Calculated properties

DFT (r2SCAN) run on AlRu2Si (space group P4/mmm) finished: mean interband ε2 from 800 to 2500 nm = 3.3
DFT (r2SCAN) run on N4Sc3Ti (space group Cmmm) finished: resistivity times mean free path along worst axis = 16.9 ×10⁻¹⁶ Ω m²
DFT (r2SCAN) run on FeGa5Ir6 (space group Immm) finished: site moments (Fe) = 3.37 μB
DFT (r2SCAN) run on IrRuTi2 (space group P4/mmm) finished: nearest neighbours (Ti–Ir) = 2.67 Å, nearest neighbours (Ti–Ru) = 2.67 Å
DFT (r2SCAN) run on N2SiSr (space group Pna2_1) finished: volume = 13.6 Å³/atom [experiment: N2SiSr (P21/c): volume = 13.81 Å³/atom (diffraction)]
DFT (r2SCAN) run on B2CaO6Pd (space group R-3) finished: electron mass (in the ab plane) = 3.4 m_e, electron mass (along c) = 4.2 m_e
DFT (r2SCAN) run on Ce2N3Y (space group Immm) finished: plasma frequency = 2.96 eV, rms Fermi velocity = 2.63 ×10⁵ m/s, resistivity times mean free path = 20.6 ×10⁻¹⁶ Ω m², lowest plasma frequency = 2.93 eV, highest plasma frequency = 2.99 eV, resistivity times mean free path along best axis = 18.9 ×10⁻¹⁶ Ω m²
DFT (r2SCAN) run on Al12NbZr3 (space group P4mm) finished: shear modulus = 92.5 GPa, Young's modulus = 219 GPa, Poisson ratio = 0.18, density = 4.25 g/cm³, hydrostatic bulk modulus = 115 GPa, universal anisotropy index = 0.08
DFT (r2SCAN) run on AlGa8Y2 (space group P4/mmm) finished: electrons per atom (filled shells, Al 3p) = 2.1, band centre from the Fermi level (filled shells, Al 3p) = -5.33 eV
DFT (r2SCAN) run on BiGa5Sr5 (space group P-6m2) finished: colour CIELAB (L*) = 77, colour CIELAB (a*) = 5, colour CIELAB (b*) = -1, colour CIELAB (C*) = 5
r2SCAN+rVV10 run on Al2SbAs (space group I-42d) finished: calculated band gap = 1.51 eV
r2SCAN+U run on BCeO5Si (space group P3_1) finished: bulk modulus = 156 GPa